Computed values

Q: What does DFT (r2SCAN) give for europium cobalt germanide (EuCoGe₃) (I4mm)?
A: The bulk modulus is 95 GPa.
Experimentally, EuCoGe3 (I4mm) has a bulk modulus of 75.6 GPa (BaNiSn3-type tetragonal, 300 K, synchrotron powder XRD).

Q: What does DFT (r2SCAN) give for Ta2Ni4Zn3 (P-3m1)?
A: The bulk modulus is 191 GPa.

Q: What does DFT (r2SCAN) give for intermetallic Sc₄MnRu₃ (I4/mmm)?
A: The bulk modulus is 127 GPa.

Task: estimate the DFT (r2SCAN) result for intermetallic HfZrMn₄ (R3m).
Answer: bulk modulus 71 GPa

Q: What does DFT (r2SCAN) give for intermetallic Sc₆CoRu₅ (Immm)?
A: The bulk modulus is 137 GPa.

Q: What does DFT (r2SCAN) give for intermetallic La₃Au₂Zn (P4/mmm)?
A: The bulk modulus is 62 GPa.

Q: What does DFT (r2SCAN) give for rubidium calcium cadmium fluoride (Rb₄CaCd₃F₁₂) (Im3̄m)?
A: The bulk modulus is 63 GPa.

Q: What does DFT (r2SCAN) give for La₂SiO₄Se (Pbcm)?
A: The bulk modulus is 104 GPa.